DFT results

## Li2TaNbO6 in R-3, under uniaxial strain of +0.8% in the [1-100] direction
HSE06@PBE results
calculated smallest direct gap: 4.820 eV

## orthorhombic MgSiN2 in Pna21, +2.4% uniaxial strain along [010], other dimensions held
HSE03 results
calculated smallest direct gap: 5.455 eV
experiment: MgSiN2 (Pna21): smallest direct gap 6.35 eV (film, optical transmittance)

## La2NiZnO6 in R-3, under uniaxial strain of +3% in the [0001] direction
DFT-LDA results
calculated smallest direct gap: 0.934 eV

## NaCuS in P4/nmm, +3% biaxial strain in the (001) plane, other dimensions held
HSE06 hybrid DFT results
calculated smallest direct gap: 1.473 eV

## Al3GaN4 in Pm-3m, +1.5% biaxial strain parallel to (001)
GW (G0W0 from PBEsol) results
calculated smallest direct gap: 3.290 eV
experiment: Al3GaN4 (alloy, P63mc): band gap 5.2 eV (film, doped, 295 K, photoluminescence)

## CdInS2Cl in P2/m
r2SCAN meta-GGA results
calculated smallest direct gap: 1.189 eV

## HgZn5S6 in P3m1
DFT (PBE) results
calculated smallest direct gap: 1.000 eV

## PbTi2SnO6 in P4/mmm
GLLB-SC results
calculated smallest direct gap: 2.389 eV

## Sc4AlInN6 in Pm
DFT (PBEsol) results
calculated smallest direct gap: 0.829 eV

## SrCd3F8 in Pm-3m, at 4 GPa
LDA (VWN) results
calculated smallest direct gap: 3.477 eV

## Ruddlesden-Popper Sr2ZrO4 in I4/mmm, -4.5% biaxial strain in the (001) plane, other dimensions held
GLLB-SC results
calculated smallest direct gap: 6.641 eV

## Li2PdO2 in Immm
WC results
calculated smallest direct gap: 1.725 eV

## WMo3S3Se5 in P3m1
DFT (PBEsol) results
calculated smallest direct gap: 1.144 eV

## GeSiN2O in Cm, +3% biaxial strain in the (001) plane
r2SCAN meta-GGA results
calculated smallest direct gap: 3.422 eV

## AgGaSeS in I212121, -3% biaxial strain parallel to (001)
PBE0@PBE results
calculated smallest direct gap: 2.522 eV
experiment: AgGaSeS (alloy, I-42d): band gap 2.33 eV (nanostructure, UV-vis absorption edge extrapolation)

## hexagonal gallium monophosphide, applied [0001]–[11-20] shear of +5.4%
GW (G0W0 from PBEsol) results
calculated smallest direct gap: 2.014 eV
experiment: GaP (P63mc): band gap 2.19 eV (nanostructure, film, 10 K, photoluminescence excitation)

## orthorhombic tridymite (silicon(IV) oxide) in C2221, +2% biaxial strain parallel to (001)
DFT (PBE) results
calculated smallest direct gap: 5.416 eV
experiment: unstrained SiO2 (P42/mnm): optical gap 8.75 eV (single crystal, 290 K, optical absorption threshold)

## MgZnO2 in R3m, at 4 GPa
HSE06@PBE results
calculated smallest direct gap: 3.557 eV
experiment: MgZnO2 (alloy, P63mc): band gap 4.5 eV (film)

## Cd2HgTe3 in I-4m2, -1.6% biaxial strain parallel to (001)
HSE06@PBE results
remark: doubtful: the k-mesh, or the interpolation on it, may be too coarse
calculated smallest direct gap: 0.921 eV

## β-tritin tetranitride
HSE06 hybrid DFT results
calculated smallest direct gap: 1.377 eV
experiment: Sn3N4 (γ, spinel, Fd-3m): band gap 1.55 eV

## PbSe2O5 in P21/c
HSE06 hybrid DFT results
calculated smallest direct gap: 4.283 eV

## Y2InGaO6 in P-6m2, under 6 GPa
DFT-LDA results
calculated smallest direct gap: 2.887 eV

## ferroelectric lithium metaniobate in R3c, under 3 GPa
HSE06@PBE results
calculated smallest direct gap: 5.558 eV
experiment: LiNbO3 (R3c) at ambient pressure: smallest direct gap 4.3 eV (single crystal, 298 K, direct transition)

## NaYZr2O6 in Fm-3m
HSE06@PBE results
calculated smallest direct gap: 4.343 eV